1. wurtzite beryllium oxide in No. 186: PBE cell volume per atom 7.0 Å^3/atom; vs measured: volume = 6.90 Å³/atom (diffraction)
2. Au3Pt5 in No. 139: PBE cell volume per atom 16.4 Å^3/atom
3. CdHg5S3Se3 in No. 6: SevenNet-0+D3(BJ) (machine-learned potential) cell volume per atom 27.6 Å^3/atom
4. Co2GeNi2Si3 in No. 38: PBEsol cell volume per atom 11.5 Å^3/atom
5. O4RuTa in No. 65: LDA cell volume per atom 10.8 Å^3/atom
6. GaInO6Sc2 in No. 146: MACE-MPA-0 (machine-learned potential) cell volume per atom 11.8 Å^3/atom
7. Ag4BiNa2NbTe8 in No. 38: PBEsol cell volume per atom 33.8 Å^3/atom
8. AlGaIn2O6 in No. 146: PBEsol cell volume per atom 10.9 Å^3/atom
9. Al12SbP3As8 in Cm: PBE cell volume per atom 23.3 Å^3/atom
10. YScO3 in P21/m: PET-OMat-S (machine-learned potential) cell volume per atom 13.9 Å^3/atom
11. Al3CoFe in No. 8: PBE cell volume per atom 12.8 Å^3/atom
12. aluminum niobate in No. 65: PBE cell volume per atom 10.6 Å^3/atom